CaZnHgF6 [Imm2] by DD-PBE0 → calculated band-gap energy 6.8 eV
SnAgAu [Imm2] by LDA → cell volume per atom 20 Å³/atom
Y4AsBiSb2 [Cmmm] by PET-MAD-S 1.6 (machine-learned potential) → speed of sound (shear waves, polycrystal) 2.404 km/s, Debye temperature (elastic) 258.6 K
Mg3CdSeTe3 [Amm2] by r²SCAN+SOC → cell volume per atom 32 Å³/atom
Pd2LaSrSb2 [P-3m1] by PBEsol+U → calculated band-gap energy 0.0 eV
orthorhombic SnTi3 by PBEsol → cell volume per atom 17 Å³/atom
In3AsSb2 [I-4m2] by OFR2 → cell volume per atom 32 Å³/atom
TaB4 [P63/mmc] by r2SCAN → density of states within about 0.2 eV of the Fermi energy 0.237 states/eV per atom, G_VRH 167.0 GPa, VRH Young's modulus 414.4 GPa, elastic stiffness c11 413.4 GPa, elastic stiffness c12 179.0 GPa, elastic stiffness c13 122.0 GPa
K4Se3S [P3m1] by HSE06 → calculated band-gap energy 2.1 eV
Ga2Cu4Pt5Ni [C2/m] by MACE-MPA-0 (machine-learned potential) (remark: without LO-TO splitting) → highest phonon wavenumber at q = 0 (without LO–TO splitting) 217 cm⁻¹
Hg3MgTe4 [P-43m] by r2SCAN → maximum zone-centre phonon frequency ω_max of the modelled cell 242.1 cm⁻¹, excess enthalpy over a mechanical mixture of F-43m HgTe and F-43m MgTe 12.12 meV/atom
InScN2 [P-4m2] by SCAN+rVV10 → excess enthalpy over a mechanical mixture of F-43m InN and F-43m ScN 2.982 meV/atom
LaGaSeS [Pm] by r2SCAN → harmonic average of the effective mass of holes over crystal directions 0.440 m0
ZnAg2SiTe4 [I-4] by r2SCAN (remark: without LO-TO splitting) → highest phonon wavenumber at q = 0 (without LO–TO splitting) 334 cm⁻¹
Cd4HgTe5 [R3m], +4.5% shear strain between [11-20] and [0001] by PET-MAD-S 1.6 (machine-learned potential) (remark: without LO-TO splitting) → highest phonon wavenumber at q = 0 (without LO–TO splitting) 158 cm⁻¹
2H-NbSe2, +1.5% biaxial strain in the (0001) plane by rVV10 → density of states within about 0.2 eV of the Fermi energy 1.051 states/eV per atom, E_strained − E_unstrained 5.508 meV/atom, avg. in-plane stress (+ = tension) 2.420 GPa
SnGe5 [P3m1], at 1.5 GPa by LDA → lowest zone-centre optic mode frequency (negative when imaginary) 47.57 cm⁻¹
NbBa2LiO6 [Fm-3m] by WC → cell volume per atom 14 Å³/atom
YKS2 [R-3m], +1% biaxial strain in the (11-20) plane by r2SCAN → cell volume per atom 26 Å³/atom; vs lab value: unstrained YKS2 (R-3m): volume = 25.54 Å³/atom (293 K, diffraction)
Ta2Ca4O9 [P63/m] by SevenNet-l3i5 (machine-learned potential) (remark: without LO-TO splitting) → highest phonon wavenumber at q = 0 (without LO–TO splitting) 791 cm⁻¹
B4PAsSb2 [Pmm2], at 2 GPa by HSE06 (remark: without LO-TO splitting) → highest phonon wavenumber at q = 0 (without LO–TO splitting) 737 cm⁻¹
RhLaAs [I41md], -2.25% biaxial strain in the (001) plane by r2SCAN → density of states within about 0.2 eV of the Fermi energy 0.483 states/eV per atom, E_strained − E_unstrained 7.591 meV/atom, avg. in-plane stress (+ = tension) -2.450 GPa
Sn2PbMgTe4 [P2/m] by PET-OMAD-S (machine-learned potential) → G_VRH 23.17 GPa, VRH Young's modulus 58.72 GPa, Poisson's ratio (Voigt–Reuss–Hill average) 0.267, speed of sound (longitudinal, polycrystalline) 3.307 km/s, speed of sound (shear waves, polycrystal) 1.864 km/s, Debye temperature (elastic) 197.6 K
GeTe [R-3m] by LDA → density of states within about 0.2 eV of the Fermi energy 0.087 states/eV per atom
Zn6CdSe7 [R3m] by HSE06 → calculated lowest direct bandgap 2.027 eV
CdTe [P42/mnm] by SOGGA11 → maximum zone-centre phonon frequency ω_max of the modelled cell 140.0 cm⁻¹
chalcopyrite GaAgSe2, +2.4% uniaxial strain along [110] by PBEsol → E_strained − E_unstrained 2.408 meV/atom, uniaxial tensile stress (negative in compression) 1.317 GPa
MgZn4SSe4 [I-4m2], -1% uniaxial strain along [001] by DD-r²SCANH → calculated lowest direct bandgap 3.217 eV
In2Ga2TeS3Se2 [P1] by HSE06 → lowest zone-centre optic mode frequency (negative when imaginary) 45.54 cm⁻¹
InLiSSe [I212121] by r2SCAN → lowest zone-centre optic mode frequency (negative when imaginary) 76.68 cm⁻¹, direction-averaged optical dielectric constant 5.002, zero-frequency electronic refractive index (directional average) 2.236
Ir5Co [P4/mmm] by r2SCAN → density of states within about 0.2 eV of the Fermi energy 0.985 states/eV per atom, spin polarization near the Fermi level -7.12 %, maximum spin magnetic moment on a single atom 1.885 Bohr magnetons
AlBNAs [Amm2] by HSE06+D3(BJ) → calculated lowest direct bandgap 3.200 eV